Computed values

compound; symmetry; case; theory; remark; result; measured
IrKCs₂H₆; Fm-3m, no. 225; -; SCAN; -; "theoretical widest band gap in the vicinity of the Fermi level 3.162 eV; theoretical E_LUMO − E_HOMO 3.162 eV"; -
ramsdellite-type TiO₂; -; -; hybrid DFT (HSE06); -; "theoretical widest band gap in the vicinity of the Fermi level 4.130 eV; theoretical E_LUMO − E_HOMO 4.130 eV"; TiO2 (phase not stated): band gap 3.0 eV (298 K)
HgTl₂SiSe₄; I-42m, no. 121; -; DD-RSH-CAM; -; "theoretical widest band gap in the vicinity of the Fermi level 1.508 eV; theoretical E_LUMO − E_HOMO 1.508 eV"; -
ordered Cs₁.₅Rb₀.₅S; P-4m2, no. 115; -; DFT-PBEsol; -; "theoretical widest band gap in the vicinity of the Fermi level 1.933 eV; theoretical E_LUMO − E_HOMO 1.933 eV"; -
ordered Ge₀.₅Si₀.₅O₂; Cmmm, no. 65; H_O defect (next to 1 Ge and 2 Si), 1/16 substitution; hybrid DFT (HSE06); -; "theoretical widest band gap in the vicinity of the Fermi level 4.133 eV; theoretical E_LUMO − E_HOMO 0.000 eV"; -
Zn₅Cd₃S₂Te₆; Cm, no. 8; -; PBEsol+D3; -; "theoretical widest band gap in the vicinity of the Fermi level 0.306 eV; theoretical E_LUMO − E_HOMO 0.306 eV"; -
Ti₂BiNaO₆; P4mm, no. 99; -; hybrid DFT (HSE06); -; "theoretical widest band gap in the vicinity of the Fermi level 3.761 eV; theoretical E_LUMO − E_HOMO 3.761 eV"; Na0.5Bi0.5TiO3 (alloy, R3c): optical gap 3.03 eV (ceramic, direct-gap Tauc extrapolation, UV-visible Tauc plot)
Al₄GaIn₃As₈; Pm, no. 6; -; SCAN+rVV10; -; "theoretical widest band gap in the vicinity of the Fermi level 1.030 eV; theoretical E_LUMO − E_HOMO 1.030 eV"; -
InAl4PSb4; I-4; Bi substituting for Sb, 1 in 12; hybrid DFT (HSE06); -; "theoretical widest band gap in the vicinity of the Fermi level 1.754 eV; theoretical E_LUMO − E_HOMO 1.754 eV"; -
triclinic K2GeSe3; #2; Rb dopant on a K site (site 1 of 2), 1 in 12; DSH; -; "theoretical widest band gap in the vicinity of the Fermi level 3.822 eV; theoretical E_LUMO − E_HOMO 3.822 eV"; -
Tl₃SeI; P6₃/mmc, no. 194; -; hybrid DFT (HSE06); -; "theoretical widest band gap in the vicinity of the Fermi level 1.605 eV; theoretical E_LUMO − E_HOMO 1.605 eV"; -
CuSrLiF₆; P312, no. 149; -; DD-RSH-CAM; doubtful; theoretical widest band gap in the vicinity of the Fermi level 9.520 eV; -
Al₃Ga₃PAs₅; P1, no. 1; -; HLE17; -; "theoretical widest band gap in the vicinity of the Fermi level 1.407 eV; theoretical E_LUMO − E_HOMO 1.407 eV"; -
ordered Al₀.₇₅Ga₀.₂₅N; P3m1, no. 156; V_N (q = 0) defect (site 4 of 4), periodic cell with 32 atoms; hybrid DFT (HSE06); doubtful; "theoretical widest band gap in the vicinity of the Fermi level 2.787 eV; net spin magnetic moment per cell 0.500 μ_B; maximum local spin moment 0.039 μ_B"; Al0.75Ga0.25N (alloy, wurtzite, P63mc): band gap 5.25 eV (film, 300 K, deep-UV photoluminescence)
MnLa₄OS₆; P6₃mc, no. 186; -; r2SCAN+rVV10; not the ground state; "theoretical widest band gap in the vicinity of the Fermi level 1.895 eV; theoretical E_LUMO − E_HOMO 1.895 eV"; -
Zn₂CdBe₂Se₅; R3m, no. 160; V_Se (q = 0) defect (next to 1 Be and 3 Zn), periodic cell with 40 atoms; DFT-PBEsol; -; "theoretical widest band gap in the vicinity of the Fermi level 0.885 eV; theoretical E_LUMO − E_HOMO 0.885 eV"; -
Mg3GaAlN4; Cc; Co substituting for Al, 1 in 4; hybrid DFT (HSE06); -; "theoretical widest band gap in the vicinity of the Fermi level 2.221 eV; theoretical E_LUMO − E_HOMO 2.221 eV; net spin magnetic moment per cell 4 μ_B; maximum local spin moment 2.772 μ_B"; -
Bi₂Mg₂Sr; P-1, no. 2; -; hybrid DFT (HSE06); -; "theoretical widest band gap in the vicinity of the Fermi level 0.513 eV; theoretical E_LUMO − E_HOMO 0.513 eV"; -
Pb₃TeO₄I₂; C2, no. 5; I_Pb (q = 0) defect (site 2 of 3), periodic cell with 30 atoms; DFT (r2SCAN); -; "theoretical widest band gap in the vicinity of the Fermi level 1.447 eV; theoretical E_LUMO − E_HOMO 0.213 eV"; -
NaScAs2O7; C2; neutral O vacancy (site 2 of 4), 33-atom cell; RS-DDH; -; "theoretical widest band gap in the vicinity of the Fermi level 6.252 eV; theoretical E_LUMO − E_HOMO 6.252 eV"; -
WInO₄F; C2/m, no. 12; V_W (q = 0) defect, periodic cell with 42 atoms; hybrid DFT (HSE06); -; "theoretical widest band gap in the vicinity of the Fermi level 2.549 eV; theoretical E_LUMO − E_HOMO 2.549 eV; net spin magnetic moment per cell 6 μ_B; maximum local spin moment 1.639 μ_B"; -
SrAs₂S₄; P1, no. 1; Cuᵢ (q = 0) defect, periodic cell with 35 atoms; hybrid DFT (HSE06); -; "theoretical widest band gap in the vicinity of the Fermi level 1.209 eV; theoretical E_LUMO − E_HOMO 0.000 eV"; -
orthorhombic perovskite MnKF₃; Pnma, no. 62; -; LC-ωPBE; not the ground state; "theoretical widest band gap in the vicinity of the Fermi level 9.415 eV; theoretical E_LUMO − E_HOMO 9.415 eV; maximum local spin moment 4.462 μ_B"; ordered moment 4.8 μB (for Mn, 10 K, neutron powder diffraction)
LaH2I; P-3m1; Y substituting for La, 5.56% Y; HSE06+D3; -; "theoretical widest band gap in the vicinity of the Fermi level 2.941 eV; theoretical E_LUMO − E_HOMO 2.941 eV"; -